crystal & symmetry & case & functional & calculated widest DOS gap near the Fermi level EF [eV] & calculated energy of the lowest unoccupied state relative to the highest occupied state [eV] & lab value \\
\hline
rhombohedral CdZnSSe & R3m & neutral Zn antisite on the Cd site, supercell size: 28 atoms & r²SCAN & 1.724 & 1.724 & Cd0.5Zn0.5S0.5Se0.5 (wurtzite, P63mc): band gap = 2.43 eV (film, 300 K, optical transmission) \\
HfZrO4 & Pc & - & PBE0 & 6.135 & 6.135 & - \\
rhombohedral LiAgCl2 & R-3m & - & PW91 & 2.787 & 2.787 & - \\
In2Ga6Se5S3 & P3m1 & - & HSE & 1.466 & 1.466 & - \\
trigonal InGa3Se4 & P3m1 & neutral In antisite on the Ga site (site 1 of 3), supercell size: 32 atoms & PBEsol+D3(BJ) & 0.467 & 0.467 & - \\
InAlN2 & R3m & - & HSE06@PBE & 1.812 & 1.812 & Al0.5In0.5N (alloy, wurtzite, P63mc): optical gap = 2.56 eV (film, sputtered on sapphire, degenerate n-type 10^20-10^21 cm-3, Burstein-Moss shifted) \\
trigonal Ga2AlAs3 & P3m1 & - & PBE0 & 2.027 & 2.027 & - \\
willemite-II silicon nitride & - & - & PW91 & 4.134 & 4.134 & Si3N4 (amorphous): band gap = 5.0 eV (approximate value) \\